First-principles data

ordered Co₂Si₀.₂₅Ge₀.₇₅ (space group Imm2), P = 8 GPa; MACE-MPA-0 (machine-learned potential); volume 11.1 Å³ per atom
Na₂ZnBr₄ (space group Pnma), -2.25% (001) biaxial strain; PET-OMat-S (machine-learned potential); volume 30.5 Å³ per atom; vs observed: unstrained Na2ZnBr4 (Pnma): volume = 29.81 Å³/atom (diffraction)
WZ InP; MACE-MPA-0 (machine-learned potential); volume 26.7 Å³ per atom; vs observed: InP (F-43m): volume = 25.27 Å³/atom (diffraction)
antifluorite K₂Se; DFT (PBEsol); volume 36.7 Å³ per atom; vs observed: volume = 37.69 Å³/atom (diffraction)
Sc₂Al₃B₃N₈ (space group Pm), P = 8 GPa; MACE-MPA-0 (machine-learned potential); volume 9.2 Å³ per atom
LiBiHfTiO₆ (space group F4̄3m), P = 9 GPa; r2SCAN meta-GGA; volume 11.9 Å³ per atom
ordered Mg₀.₅Zn₀.₅O (space group I4₁/amd); optB88-vdW; volume 9.8 Å³ per atom
BaCo₃Pb₆ (space group Cmcm); DFT (PBE); volume 24.7 Å³ per atom
ordered ZnSe₀.₅Te₀.₅ (space group P3m1); PBE+D3(BJ); volume 26.1 Å³ per atom
BiFeO3 (space group R3m), at 12 GPa; PET-OMat-S (machine-learned potential); volume 12.1 Å³ per atom; vs observed: BiFeO3 (R3c) at ambient pressure: volume = 12.46 Å³/atom (298 K, diffraction)
TiO₂ (space group P3₂21); PET-MAD-S 1.6 (machine-learned potential); volume 19.7 Å³ per atom; vs observed: TiO2 (P42/mnm): volume = 10.41 Å³/atom (diffraction)
24R-SiC, under uniaxial strain of +2.4% in the [11̄00] direction; DFT (PBE); volume 10.7 Å³ per atom; vs observed: unstrained SiC (24-layer polytype, R3m): volume = 10.37 Å³/atom (diffraction)
BaAu₂PbO₄ (space group C2/m), -1.5% (001) biaxial strain; DFT (PBE); volume 19.9 Å³ per atom
zinc-blende AlSb; r2SCAN meta-GGA; volume 29.6 Å³ per atom; vs observed: volume = 28.86 Å³/atom (diffraction)
FeTeSe (space group Pmn2₁); WC; volume 18.3 Å³ per atom
zinc-blende HgSe (space group F4̄3m), -2.4% (111) biaxial strain; MACE-MPA-0 (machine-learned potential); volume 30.2 Å³ per atom; vs observed: unstrained HgSe (F-43m): volume = 27.98 Å³/atom (diffraction)
In₂AlAs₂Sb (space group Imm2); PET-OMat-S (machine-learned potential); volume 29.7 Å³ per atom
Ta₂MoVC₄ (space group C2/m), +2% (001) biaxial strain; r2SCAN meta-GGA; volume 10.8 Å³ per atom
TaNb₅N₆ (space group Imm2), under uniaxial strain of -1% in the [001] direction; r2SCAN meta-GGA; volume 10.8 Å³ per atom
InBP2 (space group R3); PBE+D3(BJ); volume 19.6 Å³ per atom
MoV₃O₈ (space group Cm), P = 6 GPa; vdW-DF-C09; volume 11.0 Å³ per atom
ordered Sn₀.₆Ge₀.₄ (space group P4/mbm); TPSS; volume 24.0 Å³ per atom
NbW₃S₂Se₆ (space group Cm), -0.8% (001) biaxial strain; GFN1-xTB (tight binding); volume 17.7 Å³ per atom
pre-perovskite PbTiO₃, under uniaxial strain of +2% in the [110] direction; MACE-MPA-0 (machine-learned potential); volume 15.6 Å³ per atom; vs observed: unstrained PbTiO3 (I4/m): volume = 14.65 Å³/atom (293 K, diffraction)
MnSe (space group Fm3̄m); r2SCAN meta-GGA; volume 20.4 Å³ per atom; vs observed: MnSe (P63mc): volume = 24.70 Å³/atom (diffraction)
ordered SnPtS₃.₅Se₀.₅ (space group Cm), under uniaxial strain of -2% in the [010] direction; PET-OMAD-S (machine-learned potential); volume 21.9 Å³ per atom
BaGa₂As₂ (space group P2₁/c); DFT (PBEsol); volume 25.3 Å³ per atom; vs observed: volume = 25.62 Å³/atom (200 K, diffraction)
Y5Fe4Rh11B4 (space group P4/mmm); DFT (PBE); volume 14.7 Å³ per atom
TaNbO₅ (space group Immm), P = 1.5 GPa; MACE-MPA-0 (machine-learned potential); volume 14.2 Å³ per atom
ScTaO₄ (space group P2₁); MACE-MPA-0 (machine-learned potential); volume 11.2 Å³ per atom
GaAlP2 (space group P-4m2), -1.2% biaxial strain in the (110) plane; rSCAN; volume 20.2 Å³ per atom
PtNi₃Si₄ (space group Pmc2₁), under uniaxial strain of +1% in the [100] direction; DFT (PBE); volume 13.0 Å³ per atom